Computed values

formula & symmetry & system & functional & formation energy [eV/atom] & measured \\
\hline
zinc-blende CdSe & F-43m & - & DFT-HSE06 & -0.76 & CdSe (α, P63mc): formation enthalpy -143.1 kJ/mol (298.15 K, selected value from second and third law evaluations, vapour pressure and EMF) \\
Ba$_2$MgO$_3$ & C2/c & - & DFT-r2SCAN & -2.80 & - \\
Nb6RhAu & Pm-3 & - & DFT-r2SCAN & -0.22 & - \\
Dy$_2$RhAl$_4$Si$_2$ & I4/mmm & - & DFT-r2SCAN & -0.79 & - \\
Th$_2$PdSi$_3$ & Fmmm & - & r²SCAN+rVV10 & -0.93 & - \\
Sc$_2$TeSe$_2$ & Immm & - & r²SCAN+rVV10 & -1.76 & - \\
Ba$_2$InO & Cmcm & - & r²SCAN+rVV10 & -1.62 & - \\
Heusler LuCu2In & Fm-3m & - & DFT-PBEsol & -0.32 & - \\
MgHf$_2$Ni$_9$ & P4/mmm & - & DFT-r2SCAN & -0.35 & - \\
Sc$_2$Si$_3$O$_9$ & P6$_3$/mcm & - & DFT-r2SCAN & -3.22 & - \\
Ba$_{12}$Sm$_4$Co$_5$Al$_3$O$_{30}$ & P1 & - & DFT-r2SCAN & -2.79 & - \\
TaV$_2$C$_2$ & R$\bar{3}$m & - & DFT-r2SCAN & -0.59 & - \\
GeSi15F64 & P-43m & - & DFT-r2SCAN & -3.33 & - \\
Bi$_7$CrSb$_{24}$S$_{48}$ & P1 & - & r²SCAN+rVV10 & -0.34 & - \\
Rb6PdGe2 & R-3m & - & DFT-r2SCAN & -0.01 & - \\
Ca$_{12}$V$_7$MoO$_{32}$ & P1 & - & DFT-r2SCAN & -3.03 & - \\
Co$_6$C$_{13}$O$_{12}$S$_2$ & Cc & - & r²SCAN+rVV10 & -0.56 & - \\
URu2Pt & P4/mmm, tetragonal & - & DFT-r2SCAN & -0.56 & - \\
GdCo4Sn6 & I-42m & - & DFT-r2SCAN & -0.12 & - \\
Ac$_2$TlGe$_2$ & P4/mbm & - & DFT-r2SCAN & -0.75 & - \\
Ca$_2$Mo$_3$O$_8$ & P$\bar{1}$ & - & r²SCAN+U & -2.47 & - \\
Cu$_2$CdGeTeS$_3$ & Cm & - & DFT-r2SCAN & -0.42 & - \\
BaPt$_5$ & P6/mmm & - & DFT-r2SCAN & -0.57 & - \\
Sm$_3$InS$_6$ & Cmc2$_1$ & - & DFT-r2SCAN & -2.00 & - \\
LaNi$_2$Rh$_3$ & P6/mmm & - & DFT-r2SCAN & -0.36 & - \\
tetragonal perovskite sodium tantalate & - & - & DFT-r2SCAN & -2.90 & NaTaO3 (orthorhombic perovskite, Pnma): formation enthalpy -1378 kJ/mol, or -2.856 eV/atom (powder, 298 K, oxide melt solution calorimetry with thermochemical cycle) \\
ilmenite-type MgSnO3 & R-3 & - & r²SCAN+rVV10 & -2.38 & - \\
Sr$_3$Fe$_2$(SeO$_3$)$_6$ & R$\bar{3}$c & - & r²SCAN+U & -1.71 & - \\
Zr$_{16}$In$_8$CN$_8$ & P3m1 & NM calculation & DFT-r2SCAN & -1.16 & - \\
MnCo5Al4 & R-3m & - & DFT-r2SCAN & -0.46 & - \\
GaSn$_2$Bi & I$\bar{4}$2d & - & DFT-r2SCAN & 0.04 & - \\
Lu$_2$Ir$_3$Si$_5$ & Ibam & - & DFT-r2SCAN & -0.98 & - \\